First-principles data

With PBEsol, we obtain for Zn substituting for Cu (site 2 of 2) in Cu6InSn [P-6m2] (1 in 18) an electronic DOS in a window of about ±0.4 eV centered on the Fermi energy of 0.274 states/eV per atom.
With HISS, we obtain for an ultrathin sheet of Hf5S7Se3 [Cm] (number of layers: 2) a calculated lowest direct bandgap of 2.114 eV and a m_h* (harmonic average over directions) of 0.270 m_e.
Calculations on a neutral Br-on-Bi antisite in BaCaBiBr [R-3m] (32-atom cell) with PBEsol (remark: doubtful: the moment doesn't fit the electron count, so bands are partly filled on this k-mesh) yield a net spin magnetization integrated over the cell of 1.556 Bohr magnetons and a maximum site-projected spin moment of 0.063 Bohr magnetons.
With HSE06, we obtain for cadmium mercury selenide (Cd5Hg2Se7) [P1] a calculated largest E_g near the Fermi energy of 0.994 eV and a calculated E_LUMO − E_HOMO of 0.994 eV.
Calculations on intermetallic TiPtAu [P4/nmm] with AM05 (remark: doubtful: it includes the strain energy of another functional's geometry) yield a formation enthalpy of -0.73 eV atom⁻¹.
Calculations on Sc substituting for Pu in PuIr2 [Fd-3m] (1 in 8) with HSE06 yield an electronic DOS in a window of about ±0.4 eV centered on the Fermi energy of 0.581 states/eV per atom, a spin polarization around the Fermi energy of 27.17 %, a net spin magnetization integrated over the cell of 34.79 Bohr magnetons and a maximum site-projected spin moment of 4.851 Bohr magnetons.
Calculations on the neutral point defect V_Si in orthorhombic NiSiTi [Pnma] (24 atoms/cell) with TM yield an electronic DOS in a window of about ±0.4 eV centered on the Fermi energy of 0.681 states/eV per atom.
Calculations on the point defect Ta_Nb in Cr3Si-type Nb3Rh (1/24 substitution) with LDA (remark: doubtful: it includes the strain energy of another functional's geometry) yield a substitution energy E_sub of -0.09 eV.
With LDA+SOC, we obtain for intermetallic HfZrCu3(010) [Cmcm] (12.6 Å thick layer) an electronic DOS in a window of about ±0.2 eV centered on the Fermi energy of 0.595 states/eV per atom.
With PET-OMat-S (machine-learned potential), we obtain for the point defect Hf_Y in α-C2Y (1/8 substitution) a substitution energy E_sub of 1.08 eV.
Calculations on a sheet of HgTeCl [P-1] (1 layer) with mBEEF yield a valence band maximum below the vacuum level of 5.79 eV.
Calculations on a neutral Mg vacancy (next to 4 Ag, 8 Mg and 2 Zn) in Mg5Ag2Zn [Pbam] (32-atom cell, from the pure elements) with PBEsol yield an E_form of 0.48 eV.
With r²SCAN, we obtain for the (10-10) surface of Nb2GaN [P63/mmc] (10.8 Å film) an electronic DOS in a window of about ±0.2 eV centered on the Fermi energy of 0.497 states/eV per atom.
Calculations on a sheet of Mo2VSe6 [Cm] (2 layers) with HSE06 yield a magnetic moment of 0.11 μB/atom.
With HLE16, we obtain for the (11-20) face of strontium zinc phosphide (SrZn2P2) [P-3m1] (6.1 Å thick layer) a valence band maximum below the vacuum level of 4.92 eV. Experimentally, SrZn2P2 (P-3m1) has an ionisation energy of 5 eV (powder, photoelectron yield spectroscopy).
Calculations on the point defect Cu_Si (site 2 of 3) in HP2-S2Si [P2_1/c] (1/12 substitution) with BLYP+D3 (remark: doubtful: it includes the strain energy of another functional's geometry) yield a substitution energy E_sub of 3.86 eV.
Calculations on intermetallic Fe2Co3Ni4(001) [C2/m] (10.5 Å thick layer) with HSE06 yield an electron work function of 4.26 eV.
Calculations on a (101) film of CdO (about 10 Å thick, with Mg for the outermost Cd) with LDA yield an E_vac − E_CBM of 4.74 eV.
With LAK, we obtain for IrSn4 [P4/nbm] a spectral reflectance at 589 nm of 60.86 %, an index of refraction at 589 nm of 3.402, an extinction coefficient k at 589 nm of 3.923, an index of refraction at 193 nm of 0.842 and an extinction coefficient k at 193 nm of 2.399.
With LDA+U, we obtain for thulium cobalt germanide (TmCo2Ge2) [I4/mmm] a magnetic moment of 0.37 μB/atom.
Calculations on zirconium zinc antimonide (ZrZn2Sb) [I-4m2] with PET-MAD-S 1.6 (machine-learned potential) yield a formation enthalpy of -0.35 eV atom⁻¹.
With MGGAC, we obtain for calcium copper silicide (CaCu2Si) [P6_3/mmc] an electronic DOS in a window of about ±0.2 eV centered on the Fermi energy of 0.320 states/eV per atom.
With PET-MAD-S 1.6 (machine-learned potential), we obtain for Mn(001) [Cmcm] (13.1 Å thick layer) a surface energy γ of 3.43 J/m2.
With r²SCAN+SOC, we obtain for the (11-20) surface of ZnInAsSe [R3m] (12.5 Å film) a valence band maximum below the vacuum level of 5.42 eV.
Calculations on the point defect Ni_Al in tialite (Al2O5Ti) (x_Ni = 8.33%) with MS1 (remark: doubtful: the result may owe much to the strain of another method's geometry) yield a maximum site-projected spin moment of 0.902 Bohr magnetons.
Calculations on intermetallic Co4Zn [I4/m] with PBEsol yield a cell volume per atom of 10.8 Å3/atom.
With LDA, we obtain for Hf substituting for Ta in 2H-TaS2 [P63/mmc] (1 in 8) (remark: doubtful: it includes the strain energy of another functional's geometry) a substitution energy E_sub of -0.45 eV.
Calculations on intermetallic HfCrCo [Amm2] with r²SCAN yield an electronic DOS in a window of about ±0.4 eV centered on the Fermi energy of 1.017 states/eV per atom.
With r²SCAN+D3(BJ), we obtain for the point defect Nb_Ag in stannite Ag2S4SnZn (1/10 substitution) a calculated largest E_g near the Fermi energy of 0.405 eV and a calculated E_LUMO − E_HOMO of 0.000 eV.
Calculations on MgCd2Zn3S6 [P31m] with MACE-MPA-0 (machine-learned potential) yield a formation enthalpy of -0.84 eV atom⁻¹.
With HSE06, we obtain for intermetallic Mg4Au2In(10-11) [R-3m] (7.9 Å thick layer) (remark: doubtful) an electronic DOS in a window of about ±0.2 eV centered on the Fermi energy of 0.293 states/eV per atom.
Calculations on a neutral N interstitial in YWN3 [Pmc21] (30-atom cell) with r²SCAN yield a calculated largest E_g near the Fermi energy of 0.917 eV and a calculated E_LUMO − E_HOMO of 0.917 eV.